Calculations on tetragonal Ta5Cu (space group P4/mmm) with PET-OMat-S (machine-learned potential) yield a cell volume per atom of 17.2 Å^3/atom.
Calculations on TiP-type ZrAs (space group P63/mmc) (at 2.5 GPa) with PBEsol yield a calculated band-gap energy of 0.00 eV. When ZrAs (P63/mmc) at ambient pressure is measured, the band gap is 0 eV (metallic, no gap).
With LDA, we obtain for orthorhombic SrCaSn2O6 (space group Imm2) (remark: doubtful: it includes the strain energy of another functional's geometry) a formation energy from the elements of -2.63 eV atom⁻¹.
With PET-OMat-S (machine-learned potential), we obtain for rhombohedral LaCo4Al3 (space group R-3m) a G_Hill of 33.33 GPa, an E_VRH of 90.31 GPa, a C11 of 200.7 GPa, a C12 of 94.56 GPa, a C13 of 57.60 GPa and a C33 of 139.6 GPa.
With HSE06, we obtain for hexagonal SrAgBi (space group P-6m2) a calculated band-gap energy of 0.00 eV.
Calculations on cubic CaAl3 (space group Fm-3m) with r2SCAN yield a ρ of 2.505 g/cm3, an average nearest-neighbor distance of 2.964 Å, a unit-cell edge length a of 6.846 Å and a mean bond length between the Al site and its 8 nearest neighbours of 2.964 Å.
With r2SCAN, we obtain for rock-salt TiN (space group Fm-3m) ((001)-plane biaxial strain: +1.5%) a basal-plane ρλ of 6.194 10⁻¹⁶ Ω m², a bulk resistivity × MFP, c direction of 5.996 10⁻¹⁶ Ω m², an elastic strain energy of 9.025 meV/atom and a half-trace of the in-plane stress tensor (compression negative) of 9.625 GPa.
With LDA, we obtain for tetragonal Al2STe2 (space group I41md) a lowest zone-centre optic mode frequency (negative when imaginary) of 36.49 cm⁻¹.
With PET-OMAD-S (machine-learned potential), we obtain for tetragonal Sn4PbSe5 (space group I4/m) a lowest zone-centre optic mode frequency (negative when imaginary) of 10.18 cm⁻¹.
With LDA, we obtain for orthorhombic NbTaCo (space group Imma) a mean density of states in a window of roughly ±0.2 eV centred on EF of 1.290 states/eV per atom.
With PBEsol, we obtain for NaLiS (space group P4/nmm) (remark: without LO-TO splitting) a top zone-centre optical mode of 445 cm⁻¹.
Calculations on La6Cu3Ni (space group Amm2) with r2SCAN (remark: doubtful: the cell and its end members may not have kept one structure) yield a mixing energy relative to La3Cu2 and La3Ni2 in the I4/mmm structure of 0.810 meV/atom.